Calculated properties

Q: What does DFT-PBEsol give for BaZrAs₂O₈ (space group P3̄) (remark: without LO-TO splitting)?
A: The top optical phonon is 944 cm-1.

Q: What does DFT-PBEsol give for Cs₄H₄TeSSe₂ (space group Cm) (remark: without LO-TO splitting)?
A: The top optical phonon is 2517 cm-1.

Q: What does PET-OMat-S (machine-learned potential) give for CaPt3Al2 (space group P6/mmm) (remark: without LO-TO splitting)?
A: The top optical phonon is 381 cm-1.

Task: estimate the DFT-PBEsol result for ordered TlCd₀.₅Zn₀.₅F₃ (space group P4/mmm) (+2.4% biaxial strain in the (001) plane, other dimensions held) (remark: without LO-TO splitting).
Answer: top optical phonon 445 cm-1

Task: estimate the PET-MAD-S 1.6 (machine-learned potential) result for Zn₆SeTe₅ (space group Pmm2) (remark: without LO-TO splitting).
Answer: top optical phonon 211 cm-1

Task: estimate the DFT-PBEsol result for SnHgS₂ (space group P3̄m1) (remark: without LO-TO splitting).
Answer: top optical phonon 339 cm-1

Q: What does DFT-PBEsol give for TiCuAl (space group P4/nmm) (remark: without LO-TO splitting)?
A: The top optical phonon is 292 cm-1.

Task: estimate the DFT-PBEsol result for ordered In₀.₈Ga₀.₂Sb (space group Imm2) (remark: without LO-TO splitting).
Answer: top optical phonon 201 cm-1

Task: estimate the DFT-HSE06 result for lithium peroxide (LiO) (space group P4₂/mnm) (-1.6% uniaxial strain along [100]) (remark: without LO-TO splitting).
Answer: top optical phonon 941 cm-1
Experiment gives unstrained LiO (P63/mmc) a highest zone-centre phonon of 790 cm⁻¹ (powder, Raman).

Task: estimate the r²SCAN+D4 result for Rb₂K₂BeAsP (space group R3m) (remark: without LO-TO splitting).
Answer: top optical phonon 841 cm-1

Task: estimate the SevenNet-l3i5 (machine-learned potential) result for Al₃B₂As₅ (space group R3m) (on the lattice of Ga3B2As5) (remark: without LO-TO splitting).
Answer: top optical phonon 638 cm-1

Task: estimate the DFT-PBEsol result for CdMn₂ZrO₆ (space group R3) (remark: without LO-TO splitting).
Answer: top optical phonon 596 cm-1

Q: What does rVV10 give for Sn5PbAs6 (space group Cm) (on the lattice of Sn5GeAs6) (remark: without LO-TO splitting)?
A: The top optical phonon is 211 cm-1.

Q: What does PET-OMAD-S (machine-learned potential) give for scandium digermanide (ScGe₂) (space group Cmcm) (+3.6% uniaxial strain along [001]) (remark: without LO-TO splitting)?
A: The top optical phonon is 259 cm-1.

Task: estimate the r²SCAN+rVV10 result for GeNb₃C₃Sn (space group Pmm2) (+1% biaxial strain in the (001) plane) (remark: without LO-TO splitting).
Answer: top optical phonon 656 cm-1

Task: estimate the PET-OMat-S (machine-learned potential) result for CoCu₅ (space group P4/mmm) (+2.25% uniaxial strain along [001], other dimensions held) (remark: without LO-TO splitting).
Answer: top optical phonon 238 cm-1